## ThCu2Ge2 in I4/mmm, #139
DFT (PBEsol) results
mean atomic volume: 17.1 A^3/atom

## Sc4Pt3Ga in R-3m, #166
r2SCAN meta-GGA results
mean atomic volume: 18.0 A^3/atom

## In2GeSe in I-42d, #122
r2SCAN+rVV10 results
mean atomic volume: 29.2 A^3/atom

## HoSbO4 in P-1, #2
r2SCAN meta-GGA results
mean atomic volume: 12.4 A^3/atom

## SrPd4Sb2 in P42/mnm
r2SCAN meta-GGA results
mean atomic volume: 20.2 A^3/atom

## monoclinic manganese metavanadate
r2SCAN+rVV10 results
mean atomic volume: 10.9 A^3/atom
expt.: volume = 11.39 Å³/atom (diffraction)

## fluorite-type PtSn2
DFT-LDA results
mean atomic volume: 21.9 A^3/atom
expt.: volume = 22.25 Å³/atom (diffraction)

## Ag2Zn(CO3)2 in R-3, #148
r2SCAN meta-GGA results
mean atomic volume: 11.1 A^3/atom

## Ba7Cu24MgO32 in Cm
r2SCAN+U results
mean atomic volume: 14.5 A^3/atom

## Sr2SnO4 in Pbam
r2SCAN meta-GGA results
mean atomic volume: 14.8 A^3/atom

## FeAl24B7N32 in P1, #1
r2SCAN meta-GGA results
mean atomic volume: 9.8 A^3/atom

## CeFe2Si2 in I4/mmm, #139
r2SCAN meta-GGA results
mean atomic volume: 16.4 A^3/atom

## Al16Ti7NbO40 in Fmm2
r2SCAN meta-GGA results
mean atomic volume: 10.2 A^3/atom

## Hf2AlC MAX phase
r2SCAN meta-GGA results
mean atomic volume: 16.6 A^3/atom

## MnGe2Se4 in R-3m, #166
r2SCAN+rVV10 results
mean atomic volume: 21.8 A^3/atom

## HgPo in Fm-3m
r2SCAN meta-GGA results
mean atomic volume: 30.6 A^3/atom
expt.: volume = 30.52 Å³/atom (diffraction)